First-principles data

trigonal ordered WSe₁.₂₅Te₀.₇₅ (space group P3m1) (+3% [1-100] uniaxial strain) was studied in rVV10, where its cell volume per atom equals 24 Å³ per atom. orthorhombic AlGaMgO₄ (space group Imma) was studied in BEEF-vdW, where its cell volume per atom equals 10 Å³ per atom. Within DFT (PBEsol), NaCl-type CsF (+2.25% (001) biaxial strain) is found to have a cell volume per atom of 27 Å³ per atom. In experiments on unstrained CsF (Fm-3m), the volume is 27.11 Å³/atom (diffraction). Within GFN1-xTB (tight binding), Al2GaBAs4 (space group Pmm2) is found to have a cell volume per atom of 20 Å³ per atom. monoclinic K₂S₄ZnZr (space group P2/m) was studied in WC, where its cell volume per atom equals 22 Å³ per atom. tetragonal MgPd₆Ta (space group P4/mmm) was studied in SG4, where its cell volume per atom equals 15 Å³ per atom. Within r2SCAN meta-GGA, tetragonal ordered Mo₂Si₀.₂₅Ge₀.₇₅ (space group P422) is found to have a cell volume per atom of 15 Å³ per atom. Within B3LYP, triclinic GaGeNaSSe₃ (space group P1) is found to have a cell volume per atom of 29 Å³ per atom.